r2SCAN+D3 run on t-Se finished: electronic permittivity = 10.2 [lab value: electronic permittivity = 12.8 (trigonal, along c)]
HSE06+D3 run on green phase BaDy2CuO5 finished: lattice constant a = 12.020 Å, lattice constant b = 5.596 Å, lattice constant c = 7.044 Å [lab value: a = 12.248, b = 5.66, c = 7.173 Å (diffraction, on the paper's own axes)]
r2SCAN0 run on tetragonal Na3SbS4 (P-421c) finished: energy of formation = -0.98 eV per atom
optB86b-vdW run on zinc-blende CdTe (F-43m) finished: elastic constant C33 = 48.9 GPa, elastic constant C44 = 18.1 GPa, elastic constant C66 = 18.1 GPa [lab value: C44 = 20.18 GPa (293 K)]
HSE06+D3 run on β-Bi2Mo2O9 (remark: D3 may have made this false) finished: energy of formation = -1.67 eV per atom
revPBE run on cubic perovskite TlMnCl3 (Pm-3m) finished: elastic constant C33 = 45.0 GPa, elastic constant C44 = 14.5 GPa, elastic constant C66 = 14.5 GPa
PBE0 run on Ti3O5(OH)2 (C2/m) finished: energy of formation = -2.61 eV per atom
r2SCAN0 run on Ag2GeS3 (Cmc2_1), geometry optimized with r2SCAN finished: computed band gap = 2.55 eV [lab value: band gap = 2.04 eV (powder, UV-vis diffuse reflectance)]
r2SCAN+D3 run on NaGe3P3 (Pmc21) finished: energy of formation = -0.22 eV per atom
r2SCAN, corrected for spin-orbit coupling run on CsBi3Se5 (Pnma) finished: energy of formation = -0.58 eV per atom
DFT-HSE06 run on demicheleite-(Br) (BiSBr) finished: computed least direct gap = 2.85 eV [lab value: BiSBr (Pnma): smallest direct gap = 1.97 eV (nanostructure, diffuse reflectance)]
RPBE run on Pb7O4(BO3)Br3 (C2/c) (remark: it relaxed far from the starting structure) finished: computed band gap = 2.43 eV
vdW-DF-cx run on alpha-BeCl2 (Ibam) finished: energy of formation = -1.57 eV per atom [lab value: formation enthalpy = -490.8 kJ/mol, or -1.696 eV/atom (orthorhombic, 298 K)]
RPA run on Na2O (Fm-3m), geometry optimized with r2SCAN finished: cohesive energy = 2.92 eV per atom [lab value: cohesive energy = 210.3 kcal/mol (experimental atomization energy per formula unit)]
revPBE run on layered perovskite Sr2RuO4 (I4/mmm) finished: lattice constant a = 3.915 Å, lattice constant c = 12.973 Å [lab value: a = 3.87, c = 12.74 Å]
DFT-PBE run on monoclinic HfO2 finished: lattice constant a = 5.161 Å, lattice constant c = 5.352 Å, cell angle β = 99.65 degrees [lab value: a = 5.116, b = 5.172, c = 5.295 Å (on the paper's own axes)]